r2SCAN+rVV10 predicts that AuPAsI (Pmm2) has a density of states N(E) averaged over approximately E_F ± 0.2 eV of 0.424 states/eV per atom and a mean Fermi velocity ⟨v_F⟩ of 7.768 10⁵ m/s. GGA-PBEsol predicts that SrSc2TiO6 (strontium scandium titanium oxide) (R32) (remark: doubtful) has a reciprocal of the direction-averaged inverse hole effective mass of 1.567 m₀. GGA-PBEsol gives LiSrIn3P4 (lithium strontium indium phosphide) (P-43m) a wavenumber of the lowest-lying optical phonon at the Brillouin zone centre (negative if imaginary) of 57.45 1/cm. GGA-PBEsol predicts that wurtzite beryllium telluride (P63mc) has a density ρ of 5.136 g/cc, a nearest-neighbor distance averaged over all atoms of 2.427 Å, a lattice constant a of 3.953 Å, a unit cell dimension c of 6.528 Å and a mean distance between the beryllium site and the 4 closest atoms of 2.430 Å. Experimentally, BeTe (F-43m) has a density of 5.09 g/cm³. rev-vdW-DF2 predicts that WNbSe2Te2 (P3m1) (+1.6% biaxial strain in the (0001) plane) (remark: doubtful) has a density of states N(E) averaged over approximately E_F ± 0.4 eV of 0.476 states/eV per atom. HSE06 gives epsilon-iron monosilicide (remark: doubtful: the step to a band edge, which was taken from another method's bands, may not hold here) a calculated band gap E_g of 1.42 eV. When it is measured, the band gap is 0.06 eV (cubic, approximate, below 100 K; gap closes at higher temperature). GW (G0W0@PBE) gives Tl3AsSe3 (R3m) a calculated lowest direct bandgap of 1.223 eV. Experimentally, it has a band gap of 1.3 eV. PET-MAD-S 1.6 (machine-learned potential) gives K2ZrWSe6 (potassium zirconium tungsten selenide) (P4/mmm) a compression modulus of 61 GPa. PBE+SOC gives a 2D slab of ordered Sn0.75Ge0.25O a valence band maximum below the vacuum level of 5.06 eV. PET-MAD-S 1.6 (machine-learned potential) predicts that K2TaBiO6 (potassium tantalum bismuth oxide) (P4/mmm) has a compression modulus of 144 GPa. MACE-MPA-0 (machine-learned potential) predicts that the Sr-Cd compound SrCd (R-3m) has an atomic volume of 39.4 Å^3/atom. Measurements on SrCd (Pm-3m) find a volume of 32.07 Å³/atom (diffraction). GGA-PBE predicts that rhombohedral bismuth ferrite (R3c) (+1% biaxial strain in the (0001) plane) has a relative change in the (0001) interplanar spacing of -0.678 %. PET-OMat-S+D3(BJ) (machine-learned potential) predicts that ordered Ga1.5Al0.5O3 (Cm) has an atomic volume of 10.4 Å^3/atom. mBJ gives HfSi2O6 (C222) (remark: doubtful) a reciprocal of the direction-averaged inverse hole effective mass of 3.247 m₀. r²SCAN gives LaLu2AlO6 (lanthanum lutetium aluminum oxide) (Pmn21) a lattice constant a of 8.495 Å, a unit-cell parameter b of 5.591 Å, a unit cell dimension c of 5.568 Å, a density ρ of 7.682 g/cc and a nearest-neighbor distance averaged over all atoms of 1.986 Å. LDA gives BaAl2ZrO6 (barium aluminum zirconium oxide) (Imm2) (remark: doubtful: it includes the strain energy of another functional's geometry) a formation energy of -3.42 eV/atom. LDA gives ordered CuS0.5Se0.5 (P3m1) a density of states N(E) averaged over approximately E_F ± 0.4 eV of 0.331 states/eV per atom. GGA-PBEsol gives Sn4S5Se3 (Cm) an electron effective mass m* of 0.36 m₀. GGA-PBEsol gives SiO2 (silica) (C2/c) a calculated lowest direct bandgap of 5.648 eV. In experiments on SiO2 (P42/mnm), the optical gap is 8.75 eV (single crystal, 290 K, optical absorption threshold). SevenNet-0 (machine-learned potential) gives a sheet of CdCl2 (+1.6% biaxial strain in its plane) a wavenumber of the lowest-lying optical phonon at the Brillouin zone centre (negative if imaginary) of 107.1 1/cm. LDA gives RuFeTe4 (ruthenium iron telluride) (P2/m) (-1% uniaxial strain along [010]) an atomic volume of 20.9 Å^3/atom. rigid-ion Morse (force field) gives Al2Li2SiGe3O12 (P1) (-1.6% uniaxial strain along [100]) an atomic volume of 10.6 Å^3/atom. PBE+U predicts that RbKMnF5 (rubidium potassium manganese fluoride) (C2/m) has an atomic volume of 17.0 Å^3/atom. GGA-PBEsol gives Cs3BrI2 (C2/m) (+1% biaxial strain in the (010) plane) a longest Br–X distance (X = first-shell neighbor) of 3.877 Å and a relative change in the (010) interplanar spacing of -0.720 %. SevenNet-0 (machine-learned potential) gives Eu2SSe (R-3m) a formation energy of -2.10 eV/atom. LDA gives In2Cs2Br3F3 (R3m) (+1.2% biaxial strain in the (0001) plane) a reciprocal of the direction-averaged inverse hole effective mass of 1.254 m₀, a strain energy E_s of 1.072 meV atom⁻¹ and a mean in-plane stress (negative in compression) of 0.592 GPa. r²SCAN gives TaTi3Si4 (tantalum titanium silicide) (Pmmm) an atomic volume of 14.8 Å^3/atom. r²SCAN gives Ni7FeGe4O16 (P-1) a maximum local spin moment of 3.630 Bohr magnetons. LDA predicts that ScSbSe2Te (R3m) (remark: without LO-TO splitting) has a highest Γ-point phonon frequency of 262 1/cm. MACE-MPA-0 (machine-learned potential) predicts that Cd3HgZnS5 (Cm) has an atomic volume of 25.1 Å^3/atom. MACE-MPA-0 (machine-learned potential) predicts that Zn3PBi (Pmm2) (+2.4% biaxial strain in the (001) plane, other dimensions held) has a strain energy E_s of 7.520 meV atom⁻¹ and a mean in-plane stress (negative in compression) of 2.054 GPa. PBE0@PBE predicts that ZnCd2S2Se (I-4m2) (+1% biaxial strain in the (001) plane, other dimensions held) has a calculated band gap E_g of 2.67 eV.